With PBEsol, we obtain for Ga4PAsSb2 (space group P3m1) a Hill shear modulus of 34.18 GPa, an E_Hill of 86.30 GPa, an elastic modulus C11 of 108.0 GPa, an elastic modulus C12 of 42.58 GPa, an elastic modulus C13 of 27.16 GPa and an elastic modulus C33 of 135.4 GPa.
Calculations on ScPdSi (space group P63/mmc) with PBEsol yield a Hill shear modulus of 62.85 GPa, an E_Hill of 163.0 GPa, an elastic modulus C11 of 279.4 GPa, an elastic modulus C12 of 122.7 GPa, an elastic modulus C13 of 92.67 GPa and an elastic modulus C33 of 132.4 GPa.
Calculations on ScIrSi3 (space group I4mm) with PET-OMat-S (machine-learned potential) yield a Hill shear modulus of 32.67 GPa, an E_Hill of 90.33 GPa, an elastic modulus C11 of 143.2 GPa, an elastic modulus C12 of 118.3 GPa, an elastic modulus C13 of 102.7 GPa and an elastic modulus C33 of 241.3 GPa.
Calculations on VIr2Ni2 (space group C2/m) with HSE06 yield a Hill shear modulus of 125.0 GPa, an E_Hill of 328.9 GPa, an isotropic Poisson ratio (VRH) of 0.315, a longitudinal acoustic velocity (polycrystalline average) of 5.584 km s⁻¹, a vt (polycrystal) of 2.900 km s⁻¹ and a Debye temperature from elastic constants of 418.0 K.
With Stillinger-Weber (force field), we obtain for ordered Hg0.5Zn0.5Se0.5S0.5 (space group No. 9) a Hill shear modulus of 27.22 GPa, an E_Hill of 72.31 GPa, a max. Γ phonon freq. (computed cell) of 431.6 cm⁻¹, a ΔH_mix relative to HgZnS2 (I-42d) and HgZnSe2 (I-42d) of 5.026 meV atom⁻¹, an isotropic Poisson ratio (VRH) of 0.328 and a longitudinal acoustic velocity (polycrystalline average) of 4.032 km s⁻¹.
With PET-OMat-S+D3(BJ) (machine-learned potential), we obtain for the lanthanum scandium oxide LaScO3 (space group No. 187) a Hill shear modulus of 35.54 GPa, an E_Hill of 96.31 GPa, an elastic modulus C11 of 151.0 GPa, an elastic modulus C12 of 100.3 GPa, an elastic modulus C13 of 47.39 GPa and an elastic modulus C33 of 326.2 GPa.
With PET-OMAD-S (machine-learned potential), we obtain for intermetallic Mg3Hf5Zr (space group No. 8) a Hill shear modulus of 31.48 GPa, an E_Hill of 81.78 GPa, a max. Γ phonon freq. (computed cell) of 223.6 cm⁻¹, a ΔH_mix relative to MgZr2 (R-3m) and MgHf2 (R-3m) of -0.875 meV atom⁻¹, an isotropic Poisson ratio (VRH) of 0.299 and a longitudinal acoustic velocity (polycrystalline average) of 3.528 km s⁻¹.
With PET-MAD-S 1.6 (machine-learned potential), we obtain for CsRbKAt3 (space group No. 12) a Hill shear modulus of 2.71 GPa, an E_Hill of 7.25 GPa, a max. Γ phonon freq. (computed cell) of 103.9 cm⁻¹, a ΔH_mix relative to CsK2At3 (P-3m1) and CsRb2At3 (P-3m1) of 1.208 meV atom⁻¹, an isotropic Poisson ratio (VRH) of 0.336 and a longitudinal acoustic velocity (polycrystalline average) of 1.593 km s⁻¹.
With PET-OMAD-S (machine-learned potential), we obtain for magnesite (MgCO3) (space group R-3c) (at 15 GPa) a Hill shear modulus of 89.14 GPa, an E_Hill of 229.4 GPa, an elastic modulus C11 of 368.1 GPa, an elastic modulus C12 of 122.5 GPa, an elastic modulus C13 of 115.3 GPa and an elastic modulus C33 of 220.8 GPa. In the lab, MgCO3 (R-3c) at ambient pressure shows a C11 of 260.3 GPa (Brillouin spectroscopy), a C12 of 82.9 GPa (Brillouin spectroscopy), a C13 of 58.8 GPa (ultrasonic) and a C33 of 156 GPa (ultrasonic). In the lab, MgCO3 (calcite type, R-3c) at ambient pressure shows a shear modulus of 67.93 GPa (298 K, Hill average from measured single-crystal stiffnesses, ultrasonic pulse). In the lab, MgCO3 (magnesite, R-3c) at ambient pressure shows a Young's modulus of 169.7 GPa.
Calculations on Ba2ErPO6 (space group No. 225) with MACE-MPA-0 (machine-learned potential) yield a Hill shear modulus of 84.42 GPa, an E_Hill of 208.8 GPa, an elastic modulus C11 of 237.0 GPa, an elastic modulus C12 of 79.93 GPa, an elastic modulus C44 of 88.59 GPa and an isotropic Poisson ratio (VRH) of 0.237.
With PET-OMAD-S (machine-learned potential), we obtain for the titanium platinum lead silicide Ti2Pt2PbSi (space group No. 115) a Hill shear modulus of 60.16 GPa, an E_Hill of 159.1 GPa, an elastic modulus C11 of 237.4 GPa, an elastic modulus C12 of 90.93 GPa, an elastic modulus C13 of 118.7 GPa and an elastic modulus C33 of 209.5 GPa.
Calculations on intermetallic CoAu5 (space group No. 65) with SevenNet-l3i5 (machine-learned potential) (remark: not the ground state; doubtful: it relaxed to a cell whose proportions differ from the given one's by over 8%) yield a Hill shear modulus of 15.94 GPa, an E_Hill of 46.15 GPa, an isotropic Poisson ratio (VRH) of 0.447, a longitudinal acoustic velocity (polycrystalline average) of 3.120 km s⁻¹, a vt (polycrystal) of 0.963 km s⁻¹ and a Debye temperature from elastic constants of 127.5 K.
Calculations on the magnesium zinc tungsten nitride MgZn2WN4 (space group No. 121) with PET-MAD-S 1.6 (machine-learned potential) yield a Hill shear modulus of 68.29 GPa, an E_Hill of 176.7 GPa, an elastic modulus C11 of 207.7 GPa, an elastic modulus C12 of 109.4 GPa, an elastic modulus C13 of 115.6 GPa and an elastic modulus C33 of 191.4 GPa.
With MACE-MPA-0 (machine-learned potential), we obtain for the indium gallium antimonide In2GaSb3 (space group No. 156) a Hill shear modulus of 19.46 GPa, an E_Hill of 50.76 GPa, an elastic modulus C11 of 74.72 GPa, an elastic modulus C12 of 29.58 GPa, an elastic modulus C13 of 24.46 GPa and an elastic modulus C33 of 82.64 GPa.
With MACE-MPA-0 (machine-learned potential), we obtain for ZnTl2SnAs4 (space group I-42m) a Hill shear modulus of 16.34 GPa, an E_Hill of 44.26 GPa, an elastic modulus C11 of 63.35 GPa, an elastic modulus C12 of 43.32 GPa, an elastic modulus C13 of 44.22 GPa and an elastic modulus C33 of 66.35 GPa.
Calculations on SrBO3 (space group P1) with MACE-MPA-0 (machine-learned potential) yield a Hill shear modulus of 27.46 GPa, an E_Hill of 71.04 GPa, an isotropic Poisson ratio (VRH) of 0.293, a longitudinal acoustic velocity (polycrystalline average) of 5.261 km s⁻¹, a vt (polycrystal) of 2.844 km s⁻¹ and a Debye temperature from elastic constants of 389.1 K.